DFT results

| formula | space group | case | method | remark | result | measured |
|---|---|---|---|---|---|---|
| InSc4N5 (0 1 0) surface | No. 71 | 6.8 Å film | DFT-r2SCAN | - | conduction band minimum below the vacuum level 2.8 eV | - |
| CrI3 | - | sheet | DFT-PBE | - | net magnetic moment μ 0.8 μ_B/atom | - |
| Hf3NbN4 | C2/m | - | DFT-r2SCAN | - | mean atomic volume 11 Å3/atom | - |
| Ge3Sn | P3m1 | (11-20) surface, 8.3 Å film, hydrogen-capped | r2SCAN+SOC | - | calculated band gap E_g 1.3 eV | - |
| HfSiO4 | No. 3 | - | DFT-PBEsol | doubtful | ΔH_f -3.1 eV atom⁻¹ | HfSiO4 (I41/amd): formation enthalpy -2050 kJ/mol (powder, 298 K, drop solution calorimetry) |
| Al3PAs2 | No. 44 | - | DFT-PBE | without LO-TO splitting | maximum zone-center phonon frequency (no LO-TO splitting) 408 cm^-1 | - |
| InGaN2 | Cm | C substituting for N (site 6 of 6), 1 in 18 | DFT-r2SCAN | - | calculated largest eigenvalue gap in the neighborhood of the Fermi level 0.400 eV; calculated energy gap between occupied and unoccupied states 0.400 eV | In0.5Ga0.5N (alloy, wurtzite, P63mc): band gap 1.75 eV (film, 295 K, optical absorption) |
| PbSi2C3 (1 0 0) surface | No. 44 | 6.5 Å film | DFT-PBE | - | conduction band minimum below the vacuum level 4.7 eV | - |
| A15 CoV3 | - | - | DFT (LDA) | - | density of states within about 0.4 eV of the Fermi energy 1.036 states/eV per atom | - |
| AlNa3P2 | No. 15 | neutral Al vacancy, 24-atom cell | DFT-PBE | - | net magnetic moment of the simulation cell (spin only) 3 μ_B; maximum atom-resolved spin moment 0.531 μ_B | - |
| Hf2GeSi3 | C2 | (100) surface, 6.6 Å film | DFT-PBEsol | - | work function 4.1 eV | - |
| NaYS2 | R-3m | (11-20) surface, 8.0 Å film | BLYP | - | calculated band gap E_g 2.4 eV | NaYS2 (R-3m): band gap 4.01 eV (doped, band edge in photoluminescence excitation) |
| ReSb4 | No. 2 | - | DFT-PBEsol | - | mean atomic volume 26 Å3/atom | - |
| dhcp Al | P63/mmc | - | PW91 | - | density of states within about 0.2 eV of the Fermi energy 0.409 states/eV per atom; mean Fermi speed 13.05 10⁵ m/s | - |
| PtSeTe | P-3m1 | - | DFT-r2SCAN | doubtful | density of states within about 0.4 eV of the Fermi energy 0.318 states/eV per atom | - |
| WSeTe | No. 186 | ultrathin sheet, 3 layers | PBE+D3(BJ) | - | cleavage energy 0.7 J m-2 | - |
| WB | No. 15 | neutral W vacancy, 32-atom cell | DFT (LDA) | - | average nearest-neighbor outward relaxation at the defect site -0.064 Å; largest atomic shift in the host crystal 0.116 Å | - |
| wurtzite SiC | - | neutral interstitial Li, under +1.5% of biaxial strain in the (0001) plane, 36-atom cell, C-rich | DFT (LDA) | doubtful: it includes the strain energy of another functional's geometry | defect formation enthalpy ΔH_f 2.2 eV | - |
| Al4As3Sb | No. 160 | - | PET-MAD-S 1.6+D3(BJ) (machine-learned potential) | without LO-TO splitting | maximum zone-center phonon frequency (no LO-TO splitting) 381 cm^-1 | - |
| Zr2Hf4C3N3 | No. 8 | - | DFT-PBE | - | a-axis lattice constant 16.97 Å; b lattice parameter 3.270 Å; length of lattice vector c 5.664 Å; lattice angle β of the conventional cell 109.5 deg | - |
| Si3C2Ge | P21 | - | DFT-r2SCAN | - | density of states within about 0.4 eV of the Fermi energy 0.097 states/eV per atom | - |
| C11b NbSi2 (0 0 1) surface | - | 8.2 Å film | PW91 | - | work function 4.2 eV | NbSi2 (P6222): work function 4.34 eV |
| RhAl3 | P4/mmm | (110) surface, 10.1 Å film | WC | - | E_surf 1.7 J m-2 | - |
| Al3In3As5Sb | No. 8 | - | DFT-PBE | - | ΔH_f -0.3 eV atom⁻¹ | - |
| GaAlP2 | R3m | (11-20) surface, 7.8 Å film | PET-MAD-S 1.6 (machine-learned potential) | - | E_surf 0.9 J m-2 | - |
| InScO3 | No. 148 | - | DFT-r2SCAN | - | a-axis lattice constant 5.476 Å; length of lattice vector c 15.19 Å | - |
| ZnCaCs2Br6 (1 1 0) surface | No. 225 | 15.7 Å film | DFT-PBE | - | E_surf 0.2 J m-2 | - |
| L10 AuPd | - | - | PW91 | - | directionally averaged bare plasma frequency 6.234 eV; Drude plasma frequency for light polarized in the basal plane 6.409 eV; ħω_p,c 5.866 eV; direction-averaged ρλ 9.752 10⁻¹⁶ Ω m²; ρλ figure of merit for basal-plane transport 8.738 10⁻¹⁶ Ω m²; ρλ along the c-axis 12.70 10⁻¹⁶ Ω m² | - |
| Ti4CS | No. 22 | - | PET-MAD-S 1.6 (machine-learned potential) | - | mean atomic volume 15 Å3/atom | - |
| SnSr2S4 | No. 40 | neutral Sr vacancy (7-fold site), 28-atom cell, from the pure elements | WC | doubtful: it includes the strain energy of another functional's geometry | defect formation enthalpy ΔH_f 6.0 eV | - |
| ottemannite Sn2S3 (0 1 0) surface | No. 62 | 7.6 Å film | DFT-PBE | doubtful: it includes the strain energy of another functional's geometry | E_surf 0.4 J m-2 | - |
| tetrataenite (FeNi) | - | (1 0 1) face, 6.2 Å film | revPBE | doubtful: it includes the strain energy of another functional's geometry | E_surf 2.0 J m-2 | - |